Simulation summary

Compound, Symmetry, System, Functional, Remark, Result, expt.
GaAlO₃, Cm, uniaxial [010] strain of +1%, GGA-PBE, -, computed band gap 2.89 eV, "GaAlO3 (alloy, R-3c): band gap = 6.45 eV (film, XPS energy-loss onset)"
KZn₂BO₃Cl₂, R32, -0.8% (0001) biaxial strain, PET-OMat-S (machine-learned potential), -, "energy relative to the unstrained cell 0.778 meV/atom; mean in-plane stress, positive in tension -0.736 GPa", -
K₂Fe₃TiF₁₂, C2/m, -, PBE+U, -, lattice constant a 12.74 Å; lattice constant b 7.374 Å; lattice constant c 7.692 Å; β of the conventional cell 123.5 °, -
AlB₃N₄, Pmm2, -, PBE+D3(BJ), -, computed band gap 2.44 eV, -
fluorite-type Al₂Cu, -, -3% (001) biaxial strain, PBEsol+D3(BJ), -, "density of states within about 0.2 eV of the Fermi level 0.272 states/eV per atom; mean Fermi velocity 11.06 10⁵ m/s; energy relative to the unstrained cell 17.77 meV/atom; mean in-plane stress, positive in tension -6.318 GPa", -
CeRhCd₂In₃, P4̄m2, -, GGA-PBEsol, doubtful, density of states within about 0.2 eV of the Fermi level 1.262 states/eV per atom; spin polarisation near the Fermi level 54.75 %, -
ordered Cd₀.₅Zn₀.₅Te, R3m, -, DFT-LDA, -, bulk modulus 50 GPa, -
BiPd, Cmc2₁, -0.8% (100) biaxial strain, SevenNet-l3i5 (machine-learned potential), -, volume 21.9 Å³ per atom, unstrained BiPd (Cmc21): volume = 20.90 Å³/atom (diffraction)
ordered In₀.₅Al₀.₅, R3̄m, -, PBEsol+D3, -, density of states within about 0.2 eV of the Fermi level 0.447 states/eV per atom; mean Fermi velocity 13.48 10⁵ m/s, -
rutile GeO₂, P4₂/mnm, -, MACE-MPA-0 (machine-learned potential), -, shear modulus (Hill average) 129.6 GPa; Young's modulus (Hill average) 320.9 GPa; elastic constant C11 275.3 GPa; elastic constant C12 139.2 GPa; elastic constant C13 146.4 GPa; elastic constant C33 474.8 GPa, "shear modulus = 150 GPa (tetragonal), Young's modulus = 378 GPa (tetragonal, isotropic average), C11 = 337.2 GPa (single crystal, ultrasonics), C12 = 188.2 GPa (single crystal, ultrasonics), C13 = 187.4 GPa (rutile structure, 298 K), C33 = 599.4 GPa (single crystal, ultrasonics)"
RbKTiCl₆, F4̄3m, uniaxial [001] strain of +1%, HSE, -, computed band gap 3.43 eV, -
AlPb₂TaO₆, Pmm2, -, GGA-PBE, -, computed band gap 1.59 eV, -
Mg₂ZnO₃, P3̄m1, uniaxial [0001] strain of +2%, HSE06@PBE, -, computed smallest direct gap 4.632 eV, -
In₂Al₅BN₈, P3m1, at 3 gigapascals, GGA-PBE, -, volume 11.2 Å³ per atom, -
WAl₁₂, Im3̄, -, AM05, -, density of states within about 0.4 eV of the Fermi level 0.315 states/eV per atom, -
Ni, Fm-3m, -, GGA-PBE, -, density of states at the Fermi level 1.713 states/eV per atom; mean Fermi velocity 2.867 10⁵ m/s; spin polarisation near the Fermi level -80.18 %; shear modulus (Hill average) 93.91 GPa; Young's modulus (Hill average) 243.0 GPa; elastic constant C11 275.0 GPa, "shear modulus = 80 GPa, Young's modulus = 215 GPa (purity above 98%), C11 = 246.5 GPa (cubic, single crystal, 298 K)"